Calculated properties

PBEsol gives Ge1 Ni4 Si1 [P-6m2] a density of states N(E) averaged over approximately EF ± 0.2 eV of 0.578 states/eV per atom.
PET-MAD-S 1.6 (machine-learned potential) gives Ba1 O6 Pb1 Ti2 [Fm-3m] (at 12 GPa) an atomic volume of 11.7 Å³ per atom.
LDA gives MoSi2-type Ti2Pd an atomic volume of 15.1 Å³ per atom. In the lab, Ti2Pd (I4/mmm) shows a volume of 16.00 Å³/atom (diffraction).
PBEsol gives Ag1 Ga1 Se1 Te1 [Cc] (-2.4% biaxial strain in the (001) plane) an a of 8.410 Å, a lattice constant b of 8.410 Å, a unit-cell parameter c of 7.246 Å, a density of 6.011 g/cm³, a mean distance to the closest neighbouring atom of 2.516 Å and a minimum first-shell distance around Se of 2.436 Å.
optB88-vdW predicts that rock-salt zirconium(III) nitride has a density of states N(E) averaged over approximately EF ± 0.2 eV of 0.342 states/eV per atom, an avg. Fermi velocity vF of 9.978 10⁵ m/s, a GH of 152.0 GPa, a polycrystalline Young's modulus (Hill) of 380.2 GPa, an elastic constant C11 of 545.9 GPa and an elastic constant C12 of 108.2 GPa. Experiment gives it a shear modulus of 157 GPa (cubic rocksalt), a Young's modulus of 510 GPa (fcc), a C11 of 471 GPa (rock salt) and a C12 of 88 GPa (rock salt).
rev-vdW-DF2 predicts that Mg5ZnO6 [P2/m] (+0.75% shear strain between [001] and [100]) has a calculated band gap of 3.42 eV.
r²SCAN gives ZrSiO4 (zirconium(IV) silicate) [F-43m] a calculated band gap of 5.44 eV. As measured, ZrSiO4 (phase not stated) has a band gap of 6.5 eV (approximate).
PBE predicts that Hf3ZrTi2N6 [Pm] (+0.75% biaxial strain in the (001) plane) has an a of 5.513 Å, a lattice constant b of 3.181 Å, a unit-cell parameter c of 7.687 Å, a density of 9.936 g/cm³, a mean distance to the closest neighbouring atom of 2.204 Å and a minimum first-shell distance around Ti of 2.172 Å.
revTPSS gives Ge1 Si7 [R3m] a hole effective mass mh* harmonically averaged over directions of 0.211 m₀.
PBEsol gives As1 B3 Sb2 [P3m1] a calculated minimum direct band gap of 0.414 eV.
PBEsol gives Hf1 Si4 Ti1 Zr2 [Pm] (+2.4% biaxial strain in the (100) plane) a density of states N(E) averaged over approximately EF ± 0.2 eV of 0.272 states/eV per atom, a strain energy per atom of 17.51 meV per atom and an average in-plane stress (tensile positive) of 7.040 GPa.
PBEsol predicts that Al4 As2 P1 Sb1 [Pmm2] has a B0 of 70 GPa.
GFN1-xTB (tight binding) gives WSeS (tungsten sulfide selenide) [P-6m2] (-1.2% biaxial strain in the (0001) plane) an atomic volume of 17.5 Å³ per atom.
PBE predicts that MgGeN2 (magnesium germanium nitride) [P3m1] (+1% biaxial strain in the (0001) plane) has an a of 3.276 Å, a unit-cell parameter c of 5.384 Å, a density of 4.145 g/cm³, a mean distance to the closest neighbouring atom of 1.901 Å, a minimum first-shell distance around N of 1.778 Å and a maximum first-shell bond length around nitrogen of 2.170 Å. When unstrained MgGeN2 (Pna21) is measured, the density is 4.41 g/cm³ (X-ray density, X-ray powder diffraction).
HSE06 gives As2 In2 Sr1 [P63/mmc] (-1.2% uniaxial strain along [11-20]) a calculated minimum direct band gap of 0.289 eV.
r²SCAN gives Pb2 Se1 Te1 [P4mm] (+0.5% uniaxial strain along [001]) a strain energy per atom of 0.131 meV per atom and a uniaxial stress σ (positive in tension) of 0.318 GPa.
PBE gives Fe1 Ni1 Pt1 [P3m1] (-1.5% biaxial strain in the (0001) plane) a net spin moment of 1.23 μ_B/atom.
PBEsol predicts that Au1 Ge2 Pd1 [Pmn21] has a formation energy from the elements of -0.23 eV per atom.
PBE+U gives Ca1 Co3 O12 Sn4 [Im-3] a net spin moment of 0.15 μ_B/atom.
r2SCAN+D3(BJ) gives As1 Hg2 Rb1 Se1 [I-4m2] an atomic volume of 33.6 Å³ per atom.
r²SCAN gives Bi2 O7 V2 [Fd-3m] a maximum local spin moment of 1.100 Bohr magnetons.
PET-OMAD-S (machine-learned potential) predicts that Br1 P1 Sb1 Tl1 [R3m] (+0.8% biaxial strain in the (0001) plane) has a strain energy per atom of 0.446 meV per atom and an average in-plane stress (tensile positive) of 0.325 GPa.
PET-OMAD-S (machine-learned potential) gives monoclinic LiYO2 (-3.6% uniaxial strain along [010], other dimensions held) a strain energy per atom of 10.41 meV per atom and a uniaxial stress σ (positive in tension) of -7.319 GPa.
PBEsol gives PtPdCo2Si4 [Pm] (-1% uniaxial strain along [010]) a total DOS at the Fermi energy of 0.274 states/eV per atom.
SevenNet-l3i5 (machine-learned potential) gives O6 Si2 Sn1 [C2] an atomic volume of 14.8 Å³ per atom.
PET-OMat-S (machine-learned potential) gives Ga1 Li1 Lu4 S8 [F-43m] an atomic volume of 23.0 Å³ per atom.
GFN1-xTB (tight binding) predicts that B3 In1 N3 P1 [Pmm2] (remark: doubtful: it relaxed to a cell whose proportions differ from the given one's by over 8%) has a calculated band gap of 0.16 eV.
HSE06@PBE gives a sheet of Ga6TeS2Se3 a calculated minimum direct band gap of 2.839 eV.
PBE predicts that Pb2InTaO6 [Pmm2] (remark: doubtful: it includes the strain energy of another functional's geometry) has a formation energy from the elements of -1.84 eV per atom.
AM05 predicts that orthorhombic tungsten hemicarbide has an atomic volume of 12.2 Å³ per atom.
LDA predicts that WZrS3Se [P3m1] has an atomic volume of 19.5 Å³ per atom.
r²SCAN gives Ga2AlAs3 [P3m1] a CBM effective mass of 0.11 m₀.